First-principles data

## MgLa2WO6 in R-3, +1.2% biaxial strain in the (11-20) plane
PET-OMat-S (machine-learned potential) results
volume: 13.1 Å³ per atom

## GdMn$_4$Zn$_8$ in I4/mmm, tetragonal
PBE+U results
magnetic moment: 0.31 μB per atom

## ordered In$_{0.25}$Ga$_{0.75}$As$_{0.75}$Sb$_{0.25}$ in Cm, monoclinic
DFT-PBEsol results
volume: 25.6 Å³ per atom

## ThNi$_2$Ge$_2$ in I4/mmm, tetragonal, +0.75% (001) biaxial strain
DFT-PBEsol results
lowest optical phonon at the zone centre (negative if imaginary): 23.83 cm⁻¹

## Cs$_6$Fe$_2$O$_5$ in C2/m, monoclinic
DFT-r2SCAN results
largest spin moment on one atom: 3.480 μB

## MoSSe in P$\bar{6}$m2, hexagonal
GW (G0W0 from LDA) results
remark: doubtful
calculated band gap: 0.34 eV
experimental value: MoSSe (P3m1): band gap = 1.96 eV (film, 1 layer, 13 K, scanning tunnelling spectroscopy)

## Hf$_3$SnO$_8$ in P2/m, monoclinic, at p = 3 GPa
DFT-PBE results
volume: 12.5 Å³ per atom

## Be$_2$Ge in Fm$\bar{3}$m, cubic, +2.25% (110) biaxial strain
DFT-PBE results
volume: 13.5 Å³ per atom

## NaV$_6$O$_{15}$ in Cm, monoclinic
PBE+U results
lattice constant a: 15.87 Å
lattice constant b: 3.663 Å
lattice constant c: 10.28 Å
β of the conventional cell: 110.8 °

## Fe2PtNiB2 in Fmm2, No. 42
PET-OMat-S (machine-learned potential) results
formation energy: -0.17 eV per atom

## MnS in R-3m, +1.6% uniaxial strain along [0001]
WC results
volume: 16.3 Å³ per atom
experimental value: unstrained MnS (F-43m): volume = 21.95 Å³/atom (diffraction)

## HfGeO4 in Cmmm, -2.4% biaxial strain in the (010) plane, other dimensions held
DFT-PBEsol results
energy relative to the unstrained cell: 29.76 meV/atom
mean in-plane stress, positive in tension: -18.79 GPa

## CdZnSe2 in P3m1
DFT-PBEsol results
calculated band gap: 0.66 eV
experimental value: CdZnSe2 (alloy, F-43m): band gap = 2.1 eV (experimental value quoted from Adachi's 2009 compilation)

## ordered BaZr$_{0.5}$Ti$_{0.5}$O$_3$ in P4/mmm, tetragonal, uniaxially strained by -1% along [001]
rigid-ion Morse (force field) results
energy relative to the unstrained cell: 1.122 meV/atom
uniaxial stress, positive in tension: -2.633 GPa

## Cd$_2$PI in R3m, rhombohedral, uniaxially strained by +1% along [1$\bar{1}$00]
DFT-PBEsol results
mean transverse strain: -0.332 %

## ordered WTiSi$_{1.5}$Ge$_{0.5}$ in Pmm2, orthorhombic, -1% (010) biaxial strain
DFT-PBEsol results
calculated band gap: 0.00 eV

## ordered W$_{0.5}$Mo$_{0.5}$S$_2$ in P$\bar{6}$m2, hexagonal, +1% (0001) biaxial strain
r2SCAN+rVV10 results
electron effective mass: 0.62 electron masses

## anatase-type SnO$_2$, uniaxially strained by +1% along [001]
rigid-ion Morse (force field) results
volume: 13.3 Å³ per atom
experimental value: unstrained SnO2 (P42/mnm): volume = 11.91 Å³/atom (diffraction)

## ordered Sn$_{1.5}$Ge$_{0.5}$C in Cm, monoclinic
MACE-MPA-0 (machine-learned potential) results
volume: 20.0 Å³ per atom

## Ti$_2$N$_2$O in Cmc2$_1$, orthorhombic
DFT (LDA) results
remark: doubtful: it includes the strain energy of another functional's geometry
formation energy: -2.04 eV per atom

## Nb$_2$W$_2$Mo$_3$ in R3m, rhombohedral
r2SCAN+rVV10 results
density of states within about 0.2 eV of the Fermi level: 0.763 states/eV per atom

## ordered Ga$_{0.5}$Al$_{0.5}$N in Cm, monoclinic, +2% biaxial strain in (100), no Poisson relaxation
PBE0@PBE results
calculated smallest direct gap: 4.567 eV

## Sr$_2$MgWO$_6$ in P4/mcc, tetragonal
PBE0 results
calculated band gap: 3.40 eV
experimental value: Sr2MgWO6 (phase not stated): optical gap = 3.6 eV (absorption onset, approximate)

## 3R-WS$_2$
PBE+D3(BJ) results
calculated band gap: 0.90 eV
experimental value: optical gap = 2.07 eV (3R)

## GeIn$_2$S$_2$Te$_2$ in Imm2, orthorhombic
DFT-PBE results
formation energy: -0.21 eV per atom

## ordered Cd$_{0.5}$Zn$_{0.5}$S in R3m, rhombohedral
WC results
calculated band gap: 1.22 eV

## ordered Cd$_{0.4}$Zn$_{0.6}$O in R3m, rhombohedral, lattice fixed to that of Mg$_2$Zn$_3$O$_5$
DFT-PBE results
remark: doubtful: the gap is so narrow that the bands may be crossed or inverted
calculated smallest direct gap: 0.018 eV
experimental value: Cd0.4Zn0.6O (alloy, wurtzite, P63mc): optical gap = 2.95 eV (direct, electrodeposited polycrystalline film, optical transmission)

## Ce$_2$YLuO$_6$ in P3m1, trigonal
DFT-PBEsol results
density: 7.687 g/cm³
mean distance to the nearest neighbour: 2.271 Å
lattice constant a: 3.697 Å
lattice constant c: 11.68 Å
mean distance from the Ce site to its 7 nearest neighbours: 2.420 Å

## TiFe$_5$Co$_6$ in P2/m, monoclinic
EAM (force field) results
remark: without LO-TO splitting
highest zone-center phonon: 350 cm⁻¹

## ordered Ga$_{0.75}$Al$_{0.25}$P$_{0.5}$As$_{0.5}$ in Cm, monoclinic, uniaxially strained by +1.5% along [001]
r2SCAN+D4 results
calculated band gap: 1.58 eV

## ordered Sn$_{0.125}$Si$_{0.375}$Ge$_{0.5}$ in Amm2, orthorhombic, +3.6% [100]/[001] shear strain
DFT-PBE results
energy relative to the unstrained cell: 5.023 meV/atom
shear stress: 1.870 GPa

## MoTa$_2$VO$_8$ in Cm, monoclinic, +1% biaxial strain in (001), no Poisson relaxation
revPBE results
density of states within about 0.4 eV of the Fermi level: 0.300 states/eV per atom
spin polarisation near the Fermi level: -4.05 %
largest spin moment on one atom: 2.043 μB